DFT results

Nb2MoCN2 in P-6m2, hexagonal / PBEsol / density of states within about 0.2 eV of the Fermi level: 0.309 states/eV per atom / shear modulus (Hill average): 200.9 GPa / Young's modulus (Hill average): 501.8 GPa / elastic constant C11: 571.1 GPa / elastic constant C12: 230.2 GPa / elastic constant C13: 162.6 GPa
hexagonal magnesium diboride / LDA / volume: 9.2 Å³/atom; vs experiment: volume = 9.68 Å³/atom (diffraction)
rutile tin(IV) oxide, +1% axial strain along [001] at fixed cross-section / PBEsol / energy relative to the unstrained cell: 1.323 meV/atom / uniaxial stress, positive in tension: 3.892 GPa
B1 burnt lime / r2SCAN+D3(BJ) / theoretical band gap: 4.23 eV; vs experiment: band gap = 7.0 eV (NaCl type, approximate value)
intermetallic NiAgAl in I4mm, tetragonal / PBEsol / density: 7.902 g/cm³ / mean distance to the nearest neighbour: 2.505 Å / lattice constant a: 2.967 Å / lattice constant c: 9.237 Å / mean distance from the Ag site to its 14 nearest neighbours: 2.813 Å
VNbCN in P3m1, trigonal / r2SCAN / density of states within about 0.2 eV of the Fermi level: 0.507 states/eV per atom / mean Fermi velocity: 3.637 10⁵ m/s / Drude plasma energy (mean over directions): 4.423 eV / Drude plasma energy (in the basal plane): 4.463 eV / Drude plasma energy (along c): 4.343 eV / resistivity times mean free path, ρλ (mean over directions): 10.03 10⁻¹⁶ Ω m²
PbF2 in Fm-3m, at 10 GPa / PET-OMAD-S (machine-learned potential) (remark: without LO-TO splitting) / top optical phonon: 294 cm-1; vs experiment: PbF2 (Fm-3m) at ambient pressure: highest zone-centre phonon = 257 cm⁻¹ (300 K, Raman scattering)
intermetallic TaNbIr6 in Fm-3m, cubic / PET-OMAD-S (machine-learned potential) / transverse speed of sound in a polycrystal: 3.129 km/s / elastic Debye temperature: 422.3 K
CuAu-ordered GaAlN2 / HSE06@PBE / theoretical smallest direct gap: 4.171 eV
B2 MgY, +2.4% axial strain along [110] at fixed cross-section / CHGNet 0.3.0 (machine-learned potential) / lowest optical phonon at the zone centre (negative if imaginary): 134.5 cm⁻¹
tetragonal silicon(IV) sulfide in I-42d, tetragonal / r2SCAN / theoretical smallest direct gap: 3.706 eV
TiTa2Ru3 in P4/mmm / r2SCAN / density of states within about 0.2 eV of the Fermi level: 0.875 states/eV per atom
CuPt-ordered InGaP2 / HSE06 / theoretical smallest direct gap: 1.567 eV; vs experiment: band gap = 1.8 eV (spontaneously ordered sample, approximate value)
bcc elemental rubidium, at 6 gigapascals / LDA / bulk modulus: 20 GPa; vs experiment: Rb (bcc, Im-3m) at ambient pressure: bulk modulus = 2.5 GPa
hafnium palladium silicide HfPdSi in Pnma, orthorhombic / PET-OMAD-S (machine-learned potential) / bulk modulus: 165 GPa
tantalum niobium nitride TaNbN in P4/nmm, tetragonal / PBEsol / lattice constant a: 3.121 Å / lattice constant c: 7.914 Å / density: 12.40 g/cm³ / mean distance to the nearest neighbour: 2.200 Å
TaTiC2 in R3m / PBEsol / phonon-limited resistivity at 300 K: 20.7 μΩ cm
scandium aluminum nitride Sc3AlN4 in I4/mmm, tetragonal / PBEsol / bulk modulus: 219 GPa
Heusler YAg2In / PET-OMAD-S (machine-learned potential) (remark: without LO-TO splitting) / top optical phonon: 163 cm-1
dipotassium peroxide (KO) in P63/mmc, hexagonal / PBEsol (remark: doubtful) / mean linear thermal expansion coefficient at 300 K: 31.04 10⁻⁶/K
zinc-blende BP in F-43m / PBE / volume: 11.8 Å³/atom; vs experiment: volume = 11.68 Å³/atom (diffraction)
GaAlBAs3 in P3m1, +3% biaxial strain in the (11-20) plane, other dimensions held / PET-OMat-S (machine-learned potential) / energy relative to the unstrained cell: 20.35 meV/atom / mean in-plane stress, positive in tension: 4.966 GPa
RbSe3Cl in R3m, rhombohedral / r2SCAN / density: 3.499 g/cm³ / mean distance to the nearest neighbour: 2.675 Å / lattice constant a: 7.614 Å / lattice constant c: 10.14 Å / mean distance from the Se site to its first shell of neighbours: 2.404 Å
cristobalite-like germanium(IV) selenide in I-42d, tetragonal / PBE / volume: 29.5 Å³/atom
griceite (lithium fluoride), at 10 gigapascals / PET-OMAD-S (machine-learned potential) / longitudinal speed of sound in a polycrystal: 8.423 km/s / transverse speed of sound in a polycrystal: 5.002 km/s / elastic Debye temperature: 854.8 K; vs experiment: LiF (Fm-3m) at ambient pressure: longitudinal speed of sound = 7.16 km/s; LiF (cubic, Fm-3m) at ambient pressure: Debye temperature = 735 K; LiF (rock salt, Fm-3m) at ambient pressure: transverse speed of sound = 4.308 km/s (298 K, adiabatic, Hill average from single-crystal constants, ultrasonic pulse)
rhombohedral perovskite lanthanum aluminium oxide, at 8 gigapascals / HSE06@PBE / theoretical band gap: 5.80 eV; vs experiment: LaAlO3 (R-3c) at ambient pressure: band gap = 5.6 eV (single crystal, optical measurement)
cubic diamond (carbon), +0.8% biaxial strain parallel to (001) / PBEsol (remark: without LO-TO splitting) / top optical phonon: 1297 cm-1; vs experiment: unstrained C (diamond, Fd-3m): highest zone-centre phonon = 1332 cm⁻¹ (single crystal, T2g, Raman)
magnesium germanium nitride (MgGeN2) in R-3m, rhombohedral / PW91 / hole mass (harmonic mean over directions): 0.706 m_e
rock-salt RbBr in Fm-3m / PBEsol / shear modulus (Hill average): 6.95 GPa / Young's modulus (Hill average): 17.87 GPa / elastic constant C11: 33.48 GPa / elastic constant C12: 4.15 GPa / elastic constant C44: 3.99 GPa / Poisson's ratio (Hill average): 0.286; vs experiment: shear modulus = 6.5 GPa (polycrystal, 298 K), Young's modulus = 17 GPa (polycrystal, 298 K), C11 = 31.7 GPa (single crystal, 298 K, adiabatic), C12 = 4.74 GPa, C44 = 3.83 GPa (single crystal, 260 K), Poisson's ratio = 0.301 (rock salt, single crystal, 300 K, Hill average of measured single-crystal constants, ultrasonic pulse)
intermetallic IrSn2 in Fm-3m, cubic / PET-OMAD-S (machine-learned potential) (remark: without LO-TO splitting) / top optical phonon: 153 cm-1
ZnSiN2 in R-3m, +0.8% biaxial strain in the (0001) plane / PET-OMAD-S (machine-learned potential) / energy relative to the unstrained cell: 2.199 meV/atom / mean in-plane stress, positive in tension: 5.211 GPa
antifluorite sodium monoxide, at 5 gigapascals / PBE0@PBE / theoretical band gap: 4.58 eV